crystal  symmetry  case  functional  remark  result  expt.
ordered Mg0.25Zn0.75Pt  I4/mmm  +2.4% biaxial strain in (100), no Poisson relaxation  r²SCAN  -  electronic DOS in a window of about ±0.2 eV centered on the Fermi energy 0.229 states/eV per atom; direction-averaged in-plane stress σ_ip (positive for tension) 8.092 GPa  -
AlGa4NP4  P1  -0.8% biaxial strain parallel to (001)  GFN1-xTB (tight binding)  -  atomic volume 19.9 A^3/atom  -
Mn2O3 (manganese(III) oxide)  R-3  -3% biaxial strain parallel to (0001)  SCAN+rVV10  -  maximum local spin moment 4.643 μ_B  unstrained Mn2O3 (Pbca): ordered moment 3.1 μB (for Mn, 2 K, neutron powder diffraction)
In4Ga3As6Sb  R3m  -  SevenNet-l3i5 (machine-learned potential)  without LO-TO splitting  highest phonon wavenumber at q = 0 (without LO–TO splitting) 230 cm-1  -
ordered Ta0.5Nb0.5Al3  P4/mmm  -  vdW-DF3-opt2  -  calculated band gap 0.00 eV  -
CoPtFe5  R3m  -  EAM (force field)  without LO-TO splitting  highest phonon wavenumber at q = 0 (without LO–TO splitting) 275 cm-1  -
Rh8Cu  I4/mmm  16 GPa  GFN1-xTB (tight binding)  -  atomic volume 13.2 A^3/atom  -
CsPH  C2/m  -  GGA-PBEsol  -  electron band mass 0.74 m0  -